Simulation summary

DD-RSH-CAM run on InGa₂P₃ (space group No. 119), ε_biax = +2.4% in the (001) plane, all other strains zero finished: calculated bandgap = 1.6 eV
PET-MAD-S 1.6 (machine-learned potential) run on ordered TaPTe₀.₂₅Se₀.₇₅ (space group No. 5) finished: compression modulus = 108 GPa
LDA run on NiCu₂ (space group No. 164) (remark: without LO-TO splitting) finished: highest Γ-point phonon frequency = 274 1/cm
LDA run on CsRb₂TcO₄ (space group No. 82) (remark: doubtful: it relaxed to a cell whose proportions differ from the given one's by over 8%) finished: V/N = 20 A^3/atom
PET-OMAD-S (machine-learned potential) run on Y₂Sc₂AlN₅ (space group No. 71) (remark: without LO-TO splitting) finished: highest Γ-point phonon frequency = 683 1/cm
r²SCAN+D3(BJ) run on Mg₂Al₂Se₅ (space group No. 164) finished: ΔEf = -1.2 eV atom⁻¹
HISS run on Rb2CaMgF6 (space group Fm-3m), at 3 GPa finished: V/N = 15 A^3/atom
AM05+U run on Cu₂CrGaO₄ (space group No. 12) finished: net magnetization = 0.0 μ_B/atom
r2SCAN run on BaMg2S3 (space group P-3m1) finished: electron band mass = 0.51 m₀
PET-OMAD-S (machine-learned potential) run on Ti3Ir2Pt (space group P4/mmm), +1.2% biaxial strain in the (001) plane finished: elastic strain energy = 3.834 meV/atom, average in-plane stress (σxx + σyy)/2 (tensile > 0) = 3.340 GPa
r2SCAN run on PdPt₃S₄ (space group No. 12) finished: DOS within ~0.2 eV of EF = 0.473 states/eV per atom
SevenNet-0 (machine-learned potential) run on Mo₅IrAl₂ (space group No. 115) finished: Hill-averaged shear modulus GH = 75.62 GPa, Young's modulus E in the Hill approximation = 206.3 GPa, C11 = 388.1 GPa, C12 = 179.7 GPa, C13 = 174.1 GPa, C33 = 456.2 GPa
PBEsol run on K₂Na₂ThS₄ (space group No. 12) finished: static dielectric constant ε0 = 8
r²SCAN+rVV10 run on SrPd₂Al₃ (space group No. 191), same cell size and shape as SrCu₂Al₃ finished: DOS within ~0.2 eV of EF = 0.555 states/eV per atom
MACE-MPA-0 (machine-learned potential) run on LiLu2NbO6 (space group R3) (remark: without LO-TO splitting) finished: highest Γ-point phonon frequency = 700 1/cm
r²SCAN+SOC run on Y₃InN (space group No. 221), biaxially strained by +2.25% in the (001) plane finished: DOS within ~0.2 eV of EF = 0.420 states/eV per atom, elastic strain energy = 13.65 meV/atom, average in-plane stress (σxx + σyy)/2 (tensile > 0) = 4.165 GPa
MS2 run on TiPdGe (space group No. 189), +1% uniaxial strain parallel to [112̄0] finished: V/N = 15 A^3/atom [measured: unstrained TiPdGe (P-62m): volume 15.52 Å³/atom (293 K, diffraction)]
PBEsol run on Y₂AgPt₅P₂ (space group No. 107) finished: DOS within ~0.4 eV of EF = 0.455 states/eV per atom, Hill-averaged shear modulus GH = 66.13 GPa, Young's modulus E in the Hill approximation = 176.0 GPa, ω_max(Γ) of the simulation cell = 434.4 1/cm, ΔH_mix relative to YPt₃P (P4mm) and YAg₃P (P4mm) = 48.44 meV/atom, Poisson's ratio from the Hill-averaged bulk and shear moduli = 0.331
PET-OMat-S (machine-learned potential) run on WTiAl₁₀ (space group No. 149) finished: C44 = 92.37 GPa, Poisson's ratio from the Hill-averaged bulk and shear moduli = 0.210, longitudinal sound speed in the polycrystalline material = 6.875 km/s, transverse wave speed cT in a polycrystalline solid = 4.167 km/s, Debye temperature (elastic) = 546.6 K
HSE06 run on ordered Ba₀.₂₅Sr₀.₇₅GaIn (space group No. 6) finished: DOS within ~0.4 eV of EF = 0.247 states/eV per atom
HSE06 run on TaWZr₂C₄ (space group No. 25) (remark: doubtful: it includes the strain energy of another functional's geometry) finished: ΔEf = -0.1 eV atom⁻¹
PBEsol run on ordered Cs₀.₅Rb₁.₅SbF₅ (space group No. 38) finished: mean clamped-ion dielectric constant = 2.434, n_avg (long-wavelength limit, mean over directions) = 1.560
r2SCAN run on RbRhS₂ (space group No. 160) finished: lattice constant a = 3.692 Å, unit-cell parameter c = 21.54 Å, density ρ = 4.947 g cm⁻³, average nearest-neighbor distance ⟨dNN⟩ = 2.615 Å
vdW-DF-C09 run on TiVS4 (space group P2/m), on the lattice of HfVS4 finished: DOS within ~0.2 eV of EF = 0.559 states/eV per atom, near-EF spin polarization = 77.40 %, largest local magnetic moment (spin contribution) = 1.053 μ_B